DFT results

DFT (PBEsol) gives Ti6O (space group P-31m, no. 162) (+2% strain along [11-20], no Poisson relaxation) a lowest optical phonon at the zone centre (negative if imaginary) of 143.5 cm⁻¹.

DFT (PBEsol) gives MgB2GeN4 (space group I-42m) (-2.4% uniaxial strain along [100]) a lowest optical phonon at the zone centre (negative if imaginary) of 313.1 cm⁻¹, a mean electronic relative permittivity of 5.439 and a long-wavelength refractive index (mean over directions) of 2.332.

Measurements on unstrained PdO (P42/mmc) find a volume of 12.23 Å³/atom (diffraction). optB86b-vdW gives tetragonal palladium monoxide (+2% uniaxial deformation along [001]) a volume of 12.6 Å³/atom.

r2SCAN meta-GGA gives Mo2MnVPt4 (space group Cmmm, no. 65) (remark: doubtful) a density of states within about 0.2 eV of the Fermi level of 0.624 states/eV per atom, a spin polarisation near the Fermi level of -4.38 % and a largest spin moment on one atom of 3.683 μB.